Simulation summary

[PBEsol] Li-Pd-Ga compound LiPdGa2 (Fm-3m, cubic), Au at the Pd position, 1 in 8: lattice constant a = 6.121 Å, mean distance from the doped site to its 8 nearest neighbours = 2.716 Å, change in volume per atom = 1.212 %
[PBE] titanium(II) selenide (TiSe) (Pnma, orthorhombic): lattice constant a = 6.476 Å, lattice constant b = 3.471 Å, lattice constant c = 6.267 Å, density = 5.979 g/cm³, mean distance to the nearest neighbour = 2.541 Å, shortest distance between two atoms = 2.541 Å [observed: a = 6.462, b = 3.494, c = 6.222 Å (diffraction, on the paper's own axes)]
[r²SCAN] dicopper selenide (Cu2Se) (Cmcm, orthorhombic), As at the Se position, 6.25% As: lattice constant a = 4.003 Å, lattice constant b = 7.465 Å, lattice constant c = 7.149 Å, mean distance from the doped site to its 5 nearest neighbours = 2.326 Å, change in volume per atom = -0.145 %
[rev-vdW-DF2] ordered MoS0.5Te1.5 (P3m1, trigonal), Sb at the Te position (site 3 of 3), 8.33% Sb: lattice constant a = 3.424 Å, lattice constant c = 13.60 Å, mean distance from the doped site to its 3 nearest neighbours = 2.776 Å, change in volume per atom = -0.912 %
[r²SCAN] orthorhombic iron diselenide (remark: doubtful): lattice constant a = 4.782 Å, lattice constant b = 5.759 Å, lattice constant c = 3.583 Å, density = 7.196 g/cm³, mean distance to the nearest neighbour = 2.361 Å, shortest distance between two atoms = 2.361 Å [observed: a = 4.8 Å (oP6, on the paper's own axes), density = 7.12 g/cm³ (marcasite, X-ray diffraction)]
[rev-vdW-DF2] Mo3Se4Te4W (P-6m2, hexagonal): lattice constant a = 3.419 Å, lattice constant c = 27.08 Å
[PBEsol] YCo4B (P6/mmm), Hf substituting for Y (20-fold site), 1 in 6: lattice constant a = 4.885 Å, lattice constant c = 6.774 Å, mean distance from the doped site to its 20 nearest neighbours = 3.006 Å, change in volume per atom = -1.283 %
[LDA] CHfNZr (P3m1, trigonal), S at the N position, 1 in 9: lattice constant a = 3.191 Å, lattice constant c = 5.505 Å, mean distance from the doped site to its 6 nearest neighbours = 2.433 Å, change in volume per atom = 2.453 %
[PBE] Li3TlTe3 (lithium thallium telluride) (Pm-3m, cubic), Sn at the Tl position, 1 in 8: lattice constant a = 6.021 Å, mean distance from the doped site to its 6 nearest neighbours = 2.919 Å, change in volume per atom = -0.119 %
[PBEsol] Zn2SeTe (P3m1): lattice constant a = 4.135 Å, lattice constant c = 6.796 Å
[PBEsol] titanium (Ti), (0001) film, about 12 Å thick: lattice constant a = 4.513 Å, mean distance to the nearest neighbour = 2.632 Å, height between the outermost atoms = 10.92 Å
[PBEsol] B2 nickel monoaluminide, Ge at the Al position, 1 in 16: lattice constant a = 2.864 Å, mean distance from the doped site to its 8 nearest neighbours = 2.460 Å, change in volume per atom = 0.123 %